DFT results

r2SCAN meta-GGA predicts that Ti2Ga (space group P63/mmc) has a cell volume per atom of 16.1 A^3/atom. Measurements on it find a volume of 16.15 Å³/atom (diffraction).
r²SCANh gives spinel HgCr2S4 a cell volume per atom of 19.4 A^3/atom.
r2SCAN meta-GGA predicts that Heusler Ni2HfAl (space group Fm-3m) has a cell volume per atom of 13.8 A^3/atom.
BEEF-vdW predicts that cubic YAg (space group Pm-3m, cubic) has a cell volume per atom of 24.6 A^3/atom. In experiments on YAg (Pm-3m), the volume is 23.52 Å³/atom (diffraction).
DFT (PBE) gives tenorite (CuO) a cell volume per atom of 11.2 A^3/atom. In experiments on it, the volume is 10.13 Å³/atom (diffraction).
BEEF-vdW gives orthorhombic CsB3O5 (space group P2_12_12_1, orthorhombic) a cell volume per atom of 14.5 A^3/atom. Measurements on CsB3O5 (P212121) find a volume of 13.49 Å³/atom (diffraction).
LAK gives KFeO2 (space group Pbca) a cell volume per atom of 15.7 A^3/atom. Measurements on KFeO2 (Pbca) find a volume of 15.55 Å³/atom (diffraction).
rev-vdW-DF2 gives orthorhombic Al2SiO4(OH)2 (space group Pnma, orthorhombic) a cell volume per atom of 8.2 A^3/atom.
DFT (PBEsol) predicts that scheelite-type PbMoO4 has a cell volume per atom of 14.7 A^3/atom. In the lab, it shows a volume of 14.90 Å³/atom (diffraction).
PET-MAD (a learned potential that was trained on r²SCAN), at its own relaxed structure and not DFT's predicts that rock-salt RbI (space group Fm-3m, cubic) has a cell volume per atom of 50.5 A^3/atom. Experimentally, it has a volume of 49.47 Å³/atom (diffraction).
vdW-DF2 predicts that full-Heusler Ni2HfSn (space group Fm-3m, cubic) has a cell volume per atom of 16.6 A^3/atom. Measurements on Ni2HfSn (Fm-3m) find a volume of 15.19 Å³/atom (diffraction).
r²SCANh predicts that cubic Tl2O3 has a cell volume per atom of 14.7 A^3/atom. In the lab, it shows a volume of 14.61 Å³/atom (diffraction).